Calculated properties

Cu3 Sn1 (P6_3/mmc), +1% (0001) biaxial strain
functional: DFT-r2SCAN
unit-cell edge length a: 5.592 Å
length of lattice vector c: 4.204 Å
density: 9.024 g/cm^3
mean nearest-neighbour distance: 2.615 Å
shortest Cu nearest-neighbour distance: 2.577 Å
longest Cu–X distance (X = first-shell neighbor): 3.009 Å
measured: unstrained Cu3 Sn1 (phase not stated): density 8.9 g/cm³ (298 K)

Mg7 S2 Se3 Te2 (R3m), +2% (0001) biaxial strain
functional: DFT-PBEsol
unit-cell edge length a: 4.316 Å
length of lattice vector c: 71.81 Å
density: 3.123 g/cm^3
mean nearest-neighbour distance: 2.560 Å
shortest Mg nearest-neighbour distance: 2.444 Å
longest Mg–X distance (X = first-shell neighbor): 2.786 Å

ordered TaSi1.5Ge0.5C2 (I-4m2), -3% (110) biaxial strain
functional: DFT-r2SCAN
unit-cell edge length a: 3.313 Å
length of lattice vector c: 24.22 Å
density: 7.097 g/cm^3
mean nearest-neighbour distance: 1.981 Å
shortest Ta nearest-neighbour distance: 2.068 Å
longest Ta–X distance (X = first-shell neighbor): 2.078 Å

NaLi2LaP2 (P-3m1)
functional: DFT-HSE06
unit-cell edge length a: 4.309 Å
length of lattice vector c: 7.090 Å
density: 3.462 g/cm^3
mean nearest-neighbour distance: 2.680 Å

ordered Zr0.25Ti0.75Si0.5Ge0.5 (Pm)
functional: DFT-r2SCAN
unit-cell edge length a: 5.158 Å
cell parameter along the b axis: 3.671 Å
length of lattice vector c: 7.276 Å
density: 5.622 g/cm^3
mean nearest-neighbour distance: 2.539 Å
cell angle beta (conventional cell): 110.7 deg

La1 Lu1 O6 Y2 (P3m1), -0.5% (0001) biaxial strain
functional: DFT-r2SCAN
unit-cell edge length a: 3.691 Å
length of lattice vector c: 11.85 Å
density: 6.982 g/cm^3
mean nearest-neighbour distance: 2.292 Å
shortest O nearest-neighbour distance: 2.203 Å
longest O–X distance (X = first-shell neighbor): 3.193 Å

Cu1 Ta2 W1 (Fm-3m)
functional: DFT-r2SCAN
unit-cell edge length a: 6.361 Å
density: 15.72 g/cm^3
mean nearest-neighbour distance: 2.755 Å

B2 Cr2 In1 (Cmmm), uniaxial [010] strain of +1.5%
functional: DFT-r2SCAN
unit-cell edge length a: 2.916 Å
cell parameter along the b axis: 12.63 Å
length of lattice vector c: 2.928 Å
density: 7.402 g/cm^3
mean nearest-neighbour distance: 2.098 Å
shortest In nearest-neighbour distance: 2.678 Å

Ge1 S4 Sb2 (R-3m), -3% (0001) biaxial strain
functional: r2SCAN+rVV10
unit-cell edge length a: 3.749 Å
length of lattice vector c: 38.28 Å
density: 4.752 g/cm^3
mean nearest-neighbour distance: 2.643 Å
shortest Ge nearest-neighbour distance: 2.666 Å
longest Ge–X distance (X = first-shell neighbor): 2.666 Å

BN (Fmm2), +1% biaxial strain in the (010) plane
functional: r2SCAN+rVV10
unit-cell edge length a: 2.529 Å
cell parameter along the b axis: 6.540 Å
length of lattice vector c: 4.373 Å
density: 2.279 g/cm^3
mean nearest-neighbour distance: 1.459 Å
shortest B nearest-neighbour distance: 1.459 Å
measured: unstrained BN (phase not stated): density 2.3 g/cm³ (ceramic, 298 K)

Hf3S4Se2 (P3m1)
functional: r2SCAN+D3(BJ)
unit-cell edge length a: 3.669 Å
length of lattice vector c: 17.98 Å
density: 6.509 g/cm^3
mean nearest-neighbour distance: 2.569 Å

Ir1 Mn1 Ni1 V1 (Pmmm), uniaxial [100] strain of -2%
functional: DFT-r2SCAN
remark: doubtful
unit-cell edge length a: 3.684 Å
cell parameter along the b axis: 3.599 Å
length of lattice vector c: 3.835 Å
density: 11.65 g/cm^3
mean nearest-neighbour distance: 2.575 Å
shortest Ir nearest-neighbour distance: 2.575 Å

Ba1 Nb2 O8 Ti1 (P-3m1), uniaxial [11-20] strain of +1.5%
functional: DFT-r2SCAN
unit-cell edge length a: 5.761 Å
length of lattice vector c: 7.036 Å
density: 4.051 g/cm^3
mean nearest-neighbour distance: 1.922 Å
shortest Ti nearest-neighbour distance: 1.942 Å
longest Ti–X distance (X = first-shell neighbor): 1.950 Å

aurous chloride (I4_1/amd)
functional: DFT-r2SCAN
unit-cell edge length a: 6.909 Å
length of lattice vector c: 8.624 Å
density: 7.500 g/cm^3
measured: a = 6.734, c = 8.674 Å (single crystal), density 7.6 g/cm³

Br6 Rb1 Sc1 Zn1 (P312)
functional: DFT-HSE06
unit-cell edge length a: 6.871 Å
length of lattice vector c: 7.766 Å
density: 3.531 g/cm^3
mean nearest-neighbour distance: 2.733 Å
average bond length from Br to its 2 closest atoms: 2.646 Å

hafnium indium carbide MAX phase
functional: DFT-r2SCAN
unit-cell edge length a: 3.314 Å
length of lattice vector c: 14.80 Å
density: 11.42 g/cm^3
mean nearest-neighbour distance: 2.484 Å
shortest Hf nearest-neighbour distance: 2.268 Å
longest Hf–X distance (X = first-shell neighbor): 2.268 Å
measured: a = 3.3, c = 14.73 Å (MAX phase), density 11.57 g/cm³ (theoretical density from lattice parameters)

As1 Cd1 Se1 Y1 (R3m)
functional: DFT-r2SCAN
unit-cell edge length a: 4.472 Å
length of lattice vector c: 21.84 Å
density: 4.679 g/cm^3
mean nearest-neighbour distance: 2.678 Å

Co5Al (Amm2)
functional: DFT-r2SCAN
unit-cell edge length a: 4.107 Å
cell parameter along the b axis: 7.488 Å
length of lattice vector c: 4.328 Å
density: 8.026 g/cm^3
mean nearest-neighbour distance: 2.495 Å
average bond length from Al to its 12 closest atoms: 2.504 Å

KScPo2 (P63/mmc)
functional: DFT-PBEsol
unit-cell edge length a: 4.336 Å
length of lattice vector c: 16.64 Å
density: 6.152 g/cm^3
mean nearest-neighbour distance: 3.140 Å

In2 Rh1 (I4/mcm)
functional: DFT-r2SCAN
remark: doubtful: the cell's symmetry or starting geometry may have kept it from a lower structure
unit-cell edge length a: 6.413 Å
length of lattice vector c: 5.905 Å
density: 9.096 g/cm^3
mean nearest-neighbour distance: 2.753 Å
average bond length from In to its 4 closest atoms: 2.753 Å

Bi2 F1 O4 Tl1 (C2/m)
functional: DFT-r2SCAN
unit-cell edge length a: 10.82 Å
cell parameter along the b axis: 3.492 Å
length of lattice vector c: 6.796 Å
density: 9.982 g/cm^3
mean nearest-neighbour distance: 2.309 Å
cell angle beta (conventional cell): 113.9 deg

ordered Sn0.25Ge0.25Si0.5O2 (C2/m)
functional: DFT-r2SCAN
unit-cell edge length a: 8.736 Å
cell parameter along the b axis: 5.745 Å
length of lattice vector c: 4.397 Å
density: 5.652 g/cm^3
mean nearest-neighbour distance: 1.819 Å
cell angle beta (conventional cell): 91.40 deg

Mo1 Nb3 W2 (P2/m), uniaxial [001] strain of +1.5%
functional: DFT-r2SCAN
unit-cell edge length a: 2.777 Å
cell parameter along the b axis: 4.541 Å
length of lattice vector c: 8.012 Å
density: 12.20 g/cm^3
mean nearest-neighbour distance: 2.745 Å
shortest W nearest-neighbour distance: 2.707 Å

Mg2SnPbPAs3 (P1)
functional: DFT-HSE06
unit-cell edge length a: 6.053 Å
cell parameter along the b axis: 6.097 Å
length of lattice vector c: 7.363 Å
density: 4.730 g/cm^3
mean nearest-neighbour distance: 2.576 Å